Calculated properties

crystal & symmetry & case & method & remark & result & experimental value \\
\hline
orthorhombic ordered Hg0.75Zn0.25S & Amm2 & chemically ordered, Imm2 & PBEsol & - & E_form -0.32 eV/atom & - \\
rhombohedral Ta2ZnC & R-3m & at the lattice parameters of Mo2ZnC & HSEsol+SOC & - & average DOS within approximately ±0.2 eV of the Fermi level 0.118 states/eV per atom & - \\
trigonal Ta2MoS2Se4 & P3m1 & - & r2SCAN+D3(BJ) & - & mean atomic volume 21.3 Å^3/atom & - \\
trigonal Co3CuSn4 & P3m1 & - & PBEsol+DMFT & - & largest lasting magnetic moment of any d shell in the paramagnetic regime 1.311 μB; largest instantaneous d-shell moment m_inst 1.740 μB; quasiparticle mass enhancement 3.372 & - \\
tetragonal Li2BaSiO4 & I-42m & under biaxial strain of +1% in the (100) plane & PET-OMat-S (machine-learned potential) & - & mean atomic volume 12.9 Å^3/atom & unstrained Li2BaSiO4 (P63cm): volume = 12.55 Å³/atom (298 K, diffraction) \\
rhombohedral Pb2CdSnTe4 & R-3m & - & PBEsol & - & E_form -0.32 eV/atom & - \\
monoclinic V2Re2C3 & C2/m & - & AM05 & - & average DOS within approximately ±0.2 eV of the Fermi level 0.490 states/eV per atom & - \\
monoclinic NiPd5In4 & C2/m & - & r2SCAN & - & mean atomic volume 18.6 Å^3/atom & - \\
monoclinic SbAl7P2As6 & Pm & - & r2SCAN & - & E_form -0.48 eV/atom & - \\
ZrNb3Si2 & Fmm2 & - & MACE-MPA-0 (machine-learned potential) & - & mean atomic volume 17.1 Å^3/atom & - \\
Cs4ZnCdSb2H2 & Pm & - & HSE06 & - & shortest Cd–X distance (X in the first shell) 1.870 angstrom; longest Cd–neighbour distance in the first coordination sphere 1.870 angstrom & - \\
tetragonal V3MoC4 & P4/mmm & - & mBEEF & - & average DOS within approximately ±0.2 eV of the Fermi level 0.526 states/eV per atom & - \\
Au2Ag3NiIn2 & Amm2 & on the lattice of Au2Cu3NiIn2 & MS-B86bl & - & average DOS within approximately ±0.2 eV of the Fermi level 0.326 states/eV per atom & - \\
triclinic Ba8Cd3Cu3Zn2 & P1 & - & r2SCAN & - & average DOS within approximately ±0.4 eV of the Fermi level 0.900 states/eV per atom & - \\
rhombohedral Fe2Te3 & R-3 & - & MS-B86bl & doubtful: it includes the strain energy of another functional's geometry & E_form -0.07 eV/atom & - \\
triclinic C6H2B2Cl2O4 & P-1 & 4 GPa & HSE06+D3(BJ) & doubtful & directionally averaged hole effective mass (harmonic mean) 1.233 m0 & - \\
monoclinic LiSeAsS & Cm & under biaxial strain of +1% in the (100) plane & GAM & - & median optical transition energy E_med 1.713 eV & - \\
ZrTiFe2Ir2Ga2 & P-4m2 & P-4m2 order with 67% unlike pairs & PBEsol & - & average DOS within approximately ±0.4 eV of the Fermi level 0.346 states/eV per atom; relative energy vs. the P-4m2 ordering with 100% heteroatomic pairs 50.11 meV/atom & - \\
rhombohedral Cd7HgS7Se & R3m & - & HSE06 & - & theoretical band gap 1.11 eV & - \\
tetragonal Ni5Co2Sn & I4/mmm & 2.5 GPa & HSE03 & - & total magnetic moment per atom 0.88 μ_B/atom & - \\
rhombohedral Ca2InSbO6 & R3 & - & PBEsol+D3(BJ) & - & E_form -2.33 eV/atom & - \\
tetragonal Rh4AuSn3 & P4/mmm & - & PET-OMat-S (machine-learned potential) & - & G_H 43.69 GPa; aggregate Young's modulus Y (VRH) 119.7 GPa; c11 200.5 GPa; c12 120.2 GPa; c13 137.5 GPa; c33 193.0 GPa & - \\
tetragonal ZrNi8 & I4/mmm & spin-paired calculation & r2SCAN & - & mean atomic volume 11.5 Å^3/atom & - \\
NbRuGe & P-6m2 & - & HSE06 & - & bulk modulus K 236 GPa & - \\
trigonal Co2Cu7 & P-31m & at the lattice parameters of Co2Pt7 & PBEsol & - & total magnetic moment per atom 0.38 μ_B/atom & - \\
orthorhombic RuCo2PtRh2Al6 & Pmm2 & - & PET-OMat-S (machine-learned potential) & - & mean atomic volume 13.1 Å^3/atom & - \\
Fe2AlB2 MAB phase & - & +3.6% shear deformation between [100] and [001] & SevenNet-l3i5 (machine-learned potential) & - & energy relative to the unstrained structure 5.702 meV/atom; stress in shear 5.456 GPa & - \\
orthorhombic TiCo2 & Cmmm & - & PBEsol & - & average DOS within approximately ±0.2 eV of the Fermi level 1.054 states/eV per atom; near-E_F spin polarization -20.36 %; maximum local spin moment 0.263 μB & - \\
tetragonal Mg2SnSiN4 & I-4 & under biaxial strain of -3% in the (001) plane & r2SCAN & - & mean atomic volume 11.9 Å^3/atom & - \\
tetragonal NbIrCo6 & P4/mmm & - & PBEsol+DMFT & - & largest lasting magnetic moment of any d shell in the paramagnetic regime 0.444 μB; largest instantaneous d-shell moment m_inst 1.726 μB; quasiparticle mass enhancement 1.591 & - \\
trigonal PbMgZn2Te4 & P3m1 & - & HSE06 & - & theoretical band gap 1.64 eV & - \\
triclinic C12H18Cd2Cl4N6Se2 & P-1 & - & r2SCAN+D4 & doubtful & directionally averaged hole effective mass (harmonic mean) 2.967 m0 & - \\